When the (010) facet of HfZrO₄ (Pc, monoclinic) (t_film = 5.0 Å) is calculated with HSE06@PBE, the calculated smallest direct gap is 5.300 eV.
We ran GLLB-SC on an atomically thin sheet of Ge₂SSe (Pmc2₁, orthorhombic) (2-layer) and found that its calculated smallest direct gap is 2.090 eV. Experimentally, bulk Ge2SSe (alloy, Pnma) has a smallest direct gap of 1.38 eV (polarised absorption and photoreflectance).
When the (010) surface of PbHfS3 (Pnma) (5.7 Å film) is calculated with PBEsol, the calculated smallest direct gap is 1.717 eV.
We ran PBE+D3(BJ) on PbF4 (I4/mmm) and found that its calculated smallest direct gap is 2.183 eV.
We ran HSE06@PBE on the (100) facet of GeSiO₄ (P2₁, monoclinic) (t_film = 4.3 Å) and found that its calculated smallest direct gap is 6.348 eV.
When the (110) facet of sphalerite-type CdSe (t_film = 12.9 Å) is calculated with HSE06@PBE, the calculated smallest direct gap is 1.914 eV. In the lab, bulk CdSe (sphalerite, F-43m) shows a band gap of 1.7 eV (300 K, direct).
We ran B3LYP on the (100) facet of Sr₂ZrTiO₆ (I4/m, tetragonal) (t_film = 11.2 Å) and found that its calculated smallest direct gap is 4.921 eV.
We ran HSE06@PBE on the (112̄0) facet of NaLaOSe (R3m, rhombohedral) (t_film = 6.0 Å) and found that its calculated smallest direct gap is 2.644 eV.
We ran HSE06 on an atomically thin sheet of BiSbSeTe₂ (P2₁/m, monoclinic) (1-layer slab) and found that its calculated smallest direct gap is 1.491 eV.
We ran HSE06@PBE on rock-salt YN (Fm-3m) and found that its calculated smallest direct gap is 1.650 eV. Measurements on it find a smallest direct gap of 1.45 eV (powder, optical absorption edge).
When the (100) surface of Cd2Hg3Se2Te3 (Imm2) (4.5 Å film) is calculated with PBEsol, the calculated smallest direct gap is 1.343 eV.
When a sheet of Pt2SSe3 (Pm) (2 layers) is calculated with rev-vdW-DF2, the calculated smallest direct gap is 0.839 eV.
When Al₂SeS (P6₃mc, hexagonal) is calculated with HSE06, the calculated smallest direct gap is 3.148 eV.
When Li₂CN₂ (I4/mmm, tetragonal) is calculated with MS2, the calculated smallest direct gap is 3.808 eV.
We ran PBE on the (101̄0) facet of wurtzite AlAs (t_film = 13.9 Å) and found that its calculated smallest direct gap is 1.720 eV. As measured, bulk AlAs (F-43m) has a smallest direct gap of 3.1 eV (300 K, at Gamma).
When an atomically thin sheet of InGaSeTe (R3m, rhombohedral) (3-layer) is calculated with HSE06@PBE, the calculated smallest direct gap is 0.716 eV.
When an atomically thin sheet of beta-GaSe (3-layer) is calculated with MS2, the calculated smallest direct gap is 1.732 eV. In the lab, bulk GaSe (P63/mmc) shows a smallest direct gap of 1.97 eV (powder, diffuse reflectance).
We ran rev-vdW-DF2 on the (10-10) surface of Sc2GaN3 (P-3m1) (8.1 Å film) and found that its calculated smallest direct gap is 0.925 eV.
We ran PBE0@PBE on the (100) facet of anatase HfO₂ (t_film = 4.0 Å) and found that its calculated smallest direct gap is 6.970 eV. Experiment gives bulk HfO2 (phase not stated) a smallest direct gap of 5.9 eV.
When an atomically thin sheet of SnGeS₂ (Pmc2₁, orthorhombic) (5-layer) is calculated with HSE06@PBE, the calculated smallest direct gap is 1.109 eV.
We ran HSE06@PBE on a sheet of MoSeTe (P63mc) (1 layer) and found that its calculated smallest direct gap is 1.898 eV.
When AlB₃N₂P₂ (Cm, monoclinic) is calculated with HSE06@PBE, the calculated smallest direct gap is 2.892 eV.
When the (11-20) surface of Ga2PAs (P3m1) (5.9 Å film) is calculated with PBE, the calculated smallest direct gap is 1.381 eV. In the lab, GaP0.5As0.5 (alloy, F-43m) shows a smallest direct gap of 2.04 eV (polycrystal, 1e+17 carriers per cm³, 300 K, electroreflectance).
We ran HSEsol on TaVO₅ (Pmn2₁, orthorhombic) and found that its calculated smallest direct gap is 3.323 eV.
We ran PBE+D3(BJ) on the (101̄0) facet of wurtzite ZnO (P6₃mc, hexagonal) (t_film = 11.2 Å) and found that its calculated smallest direct gap is 0.913 eV. When bulk ZnO (hexagonal, P63mc) is measured, the band gap is 3.3 eV.
We ran r2SCAN+D3(BJ) on a sheet of CdTeMoO6 (P-421m) (1 layer) and found that its calculated smallest direct gap is 3.710 eV. In the lab, bulk CdTeMoO6 (tetragonal, P-421m) shows a band gap of 3.59 eV.
We ran r2SCAN+D3(BJ) on an atomically thin sheet of Sb₂SeTe₂ (R3m, rhombohedral) (2-layer) and found that its calculated smallest direct gap is 0.548 eV. Measurements on bulk Sb2SeTe2 (alloy, R-3m) find a band gap of 0.24 eV (300 K, infrared transmission).
We ran LDA on the (010) surface of GeSi5 (Imm2) (17.4 Å film, hydrogen-capped) and found that its calculated smallest direct gap is 0.720 eV.
When the (112̄0) facet of wurtzite BeO (P6₃mc, hexagonal) (t_film = 13.5 Å) is calculated with SCAN, the calculated smallest direct gap is 6.833 eV. In experiments on bulk BeO (P63mc), the band gap is 10.6 eV.
When the (010) facet of Ga₃AsN₂ (Cmc2₁, orthorhombic) (t_film = 8.9 Å) is calculated with r2SCAN, the calculated smallest direct gap is 1.644 eV.
When the (110) facet of anatase-type ZrO₂ (t_film = 7.1 Å) is calculated with PBEsol, the calculated smallest direct gap is 3.253 eV. In experiments on bulk ZrO2 (monoclinic, P21/c), the smallest direct gap is 5.3 eV (electron energy loss spectroscopy).
When an atomically thin sheet of 1T-HfSe₂ (P3̄m1, trigonal) (1-layer slab) is calculated with LDA (VWN), the calculated smallest direct gap is 1.351 eV. Experimentally, bulk HfSe2 (1T, P-3m1) has a smallest direct gap of 2.02 eV (reflectivity).